1. CrMoO3 (R3c): r2SCAN+U volume 10.8 Å³ per atom
2. Pd2VSe6 (P-3m1): DFT-r2SCAN (remark: the magnetic order is undecided) net magnetic moment 0.12 μB per atom
3. Ti4Cr2Ge5 (Ibam), (210) surface: DFT-r2SCAN work function 4.38 eV
4. orthorhombic FeGaO3: DFT-r2SCAN net magnetic moment 0.00 μB per atom [measured: saturation moment per atom = 0.09 μB (orthorhombic Pc2_1n, ceramic, 5 K, vibrating sample magnetometry)]
5. BeGa2Te2 (R-3m): r2SCAN+rVV10 net magnetic moment 0.00 μB per atom
6. Pt9Si (Pmma): DFT-r2SCAN density 19.17 g/cm³, energy above competing phases 105 meV/atom, cohesive energy 5.72 eV/atom, states at Fermi level 0.93 per eV per atom
7. ScFe3Co2 (P6/mmm): DFT-r2SCAN bulk modulus 146 GPa
8. Co2GeO5 (C2/c): r2SCAN+U density 6.21 g/cm³, energy above competing phases 104 meV/atom
9. ZnPtCrO3 (P3m1): r2SCAN+U volume 11.4 Å³ per atom
10. FeScO3 (P6_3/mmc): r2SCAN+U density 4.38 g/cm³
11. CaNi5 (P6/mmm): DFT-r2SCAN calculated band gap 0.00 eV
12. CeMnFeB6 (Pmmm): DFT-r2SCAN formation energy -0.54 eV per atom
13. Cs2(H3PO4)(SeO4) (P2_1/c): DFT-HSE06 calculated band gap 6.50 eV
14. ZrO(NO3)2 (R-3): r2SCAN+rVV10 net magnetic moment 0.00 μB per atom
15. Mo3B (P-4m2): DFT-r2SCAN volume 13.0 Å³ per atom
16. Co2PtS3 (I4/mmm): r2SCAN+rVV10 volume 15.3 Å³ per atom
17. CaB2C2 (Cmce): r2SCAN+rVV10 calculated band gap 0.26 eV
18. Ga2HfO3 (Cmcm): DFT-r2SCAN density 5.35 g/cm³, energy above competing phases 449 meV/atom, cohesive energy 5.47 eV/atom
19. BiVO4 (Cmc2_1): DFT-r2SCAN volume 12.6 Å³ per atom [measured: BiVO4 (Pbcn): volume = 13.51 Å³/atom (diffraction)]
20. TiRuS3 (P-1): r2SCAN+rVV10 formation energy -1.14 eV per atom
21. SiNF (Pca2_1): DFT-r2SCAN bulk modulus 51 GPa
22. KMn4As3 (P4/mmm): r2SCAN+rVV10 net magnetic moment 2.50 μB per atom
23. chalcopyrite ZnSnN2 (I-42d): r2SCAN+rVV10 net magnetic moment 0.00 μB per atom
24. CoRu2S6 (Pbca): r2SCAN+rVV10 formation energy -0.65 eV per atom